Computed values

Ba3SiO in Imma, No. 74, H substituting for O, 1 in 6; PBEsol; substitutional energy 4.87 eV
Sr2SbBr, slab cut parallel to the (001) plane, about 10 Å thick ({100} on the underlying cubic axes), with Bi for the outermost Sb; PBEsol; average nearest-neighbor distance ⟨dNN⟩ 3.228 Å; thickness d from the bottommost to the topmost atom 7.261 Å; distance from a substituted site to the nearest host atom in the film 3.254 Å
Ir4Pt5 in I4/mmm, No. 139; rev-vdW-DF2; density of states N(E) averaged over approximately EF ± 0.4 eV 1.388 states/eV per atom
CaPtAs in P-6m2, No. 187; HSE06; density of states N(E) averaged over approximately EF ± 0.2 eV 0.417 states/eV per atom
HfSnO4 in I-4m2, In substituting for Hf, 1 in 5; LDA (remark: doubtful: it includes the strain energy of another functional's geometry); substitutional energy 8.29 eV
monoclinic ZrO2, Au substituting for Zr, 1 in 8; r²SCAN; substitutional energy 12.87 eV
Ti2MoNi in P4/mmm, No. 123, (110)-oriented surface, 6.6 Å film; LDA; density of states N(E) averaged over approximately EF ± 0.2 eV 1.220 states/eV per atom
Cs2Mg2Zn6AsP5 in Fmm2, No. 42; PBEsol; volume 21.9 Å3/atom
CsRbAuP in Ama2, No. 40; EV93; harmonic average of the effective mass of holes over crystal directions 1.462 m₀
CuGaTe2 in Fdd2; r²SCAN; harmonic average of the effective mass of holes over crystal directions 0.169 m₀ [experimental value: CuGaTe2 (I-42d): hole mass 0.65 m_e (powder, doped, 300 K, density-of-states mass from measured Seebeck and Hall data)]
RbLiCrO4 in P63, No. 173, Pt substituting for Li, 1 in 6; PBEsol (remark: doubtful); computed max. energy gap near EF 1.104 eV
Ca5S4Se in C2/m, No. 12; PBEsol; volume 22.9 Å3/atom
MgCd3TeSe3 in R3m, No. 160; MACE-MPA-0+D3(BJ) (machine-learned potential); VRH shear modulus G 12.70 GPa; VRH-averaged elastic modulus E 34.71 GPa; highest Gamma-point phonon wavenumber of the calculated cell 263.6 cm⁻¹; excess enthalpy over a mechanical mixture of P-43m MgCd3Te4 and P-43m MgCd3Se4 12.41 meV/atom; VRH Poisson's ratio 0.367; longitudinal sound speed in the polycrystalline material 3.447 km s⁻¹
Mg6Rh2Pd in P-3m1, No. 164, Ag substituting for Mg (next to 3 Mg, 1 Pd and 3 Rh), 1 in 24; PBEsol; density of states N(E) averaged over approximately EF ± 0.4 eV 0.322 states/eV per atom
Hf2TiSe2Te4, freestanding sheet; r2SCAN+D3(BJ)-ATM (remark: doubtful); density of states N(E) averaged over approximately EF ± 0.4 eV 0.231 states/eV per atom
Y4SiAs2Se in I-4m2; PBEsol; bulk modulus B0 81 GPa
Ca4Ga8Sn3Ge in I4/mmm, No. 139; AM05 (remark: doubtful: it includes the strain energy of another functional's geometry); formation energy per atom -0.34 eV/atom
CuFeI4 in C2, No. 5; LDA; computed max. energy gap near EF 0.507 eV; computed E_gap (HOMO-LUMO) 0.507 eV
Cs2MgH4 in I4/mmm, No. 139, neutral vacancy on the H sublattice (6-fold site), 63-atom cell; vdW-DF2 (remark: doubtful: a missing or small moment may come from starting with too little spin, or none); net spin magnetization integrated over the cell 0.000 μB; highest spin magnetic moment among all atomic sites 0.000 μB
Fe7GaAl4 in P-3m1, No. 164, (10-10)-oriented surface, 3.5 Å film; PBEsol; density of states N(E) averaged over approximately EF ± 0.2 eV 0.853 states/eV per atom; spin polarization near EF -19.43 %; highest spin magnetic moment among all atomic sites 2.490 μB
LaSe2 in Immm, No. 71, (100)-oriented surface, 6.4 Å film; r²SCAN; average nearest-neighbor distance ⟨dNN⟩ 2.781 Å; extent of the slab's atomic coordinates along the surface normal 4.730 Å; closest atom–atom distance 2.302 Å
In3Sb2 in P-3m1, No. 164, (10-10)-oriented surface, 8.5 Å film; PBEsol; density of states N(E) averaged over approximately EF ± 0.2 eV 0.436 states/eV per atom
AgGaTe2 in P21/c, No. 14, (100)-oriented surface, 7.6 Å film; PBEsol; IP 5.03 eV
RhGaSe3, neutral vacancy on the Se sublattice (next to 1 Ga and 3 Rh) in a sheet, 20-atom cell; HSE06; computed max. energy gap near EF 1.197 eV; computed E_gap (HOMO-LUMO) 1.197 eV